[DFT-r2SCAN] CsBrF6 (R-3m): computed direct band gap = 4.254 eV
[MN12-SX] rock-salt MgTe, at 0.5 GPa: computed direct band gap = 3.461 eV [observed: MgTe (F-43m) at ambient pressure: band gap 3.5 eV (quoted in the Experimental column of Table 1)]
[B1WC] RbAlSbH (R3m): computed direct band gap = 2.627 eV
[sX-LDA] B2CSe (I-42d), on the lattice of B2CS: computed direct band gap = 1.226 eV
[DFT-PBEsol] Sc3InN4 (I4/mmm), at 6 GPa: computed direct band gap = 0.602 eV
[rev-vdW-DF2] K6O2S (P-31m), at 6 GPa: computed direct band gap = 1.671 eV
[GLLB-SC] CuAu-ordered Ga0.5Al0.5As, -1.5% biaxial strain in the (100) plane: computed direct band gap = 1.746 eV
[r2SCAN0] Zn3CdSSe2Te (P1), +1.6% uniaxial strain along [001], other dimensions held: computed direct band gap = 2.856 eV
[HSE06+D3(BJ)] Bi3InS6 (R3m), +3% biaxial strain in the (0001) plane: computed direct band gap = 1.064 eV, ΔE vs. the undeformed cell = 15.06 meV/atom, average in-plane stress (tensile positive) = 3.289 GPa
[rev-vdW-DF2] SrAl2Te4 (I422), on the lattice of CaAl2Te4: computed direct band gap = 1.577 eV
[GW (G0W0 from r2SCAN)] MgCd7S8 (P3m1): computed direct band gap = 2.537 eV
[HISS] PbBrI (R-3m), at 1 GPa: computed direct band gap = 3.011 eV
[HSE06+D3] HfZrS2Se2 (Cm), +2% uniaxial strain along [010]: computed direct band gap = 1.460 eV, ΔE vs. the undeformed cell = 3.493 meV/atom, σ_uniaxial (tensile > 0) = 2.339 GPa
[PBEsol+U] InVO4 (I41/a), on the lattice of ScVO4: computed direct band gap = 1.988 eV
[EV93] RbNaTl2BrCl3 (Pm): computed direct band gap = 3.959 eV
[r2SCAN+D3(BJ)] WMoS3Se (P3m1), at 1 GPa: computed direct band gap = 1.174 eV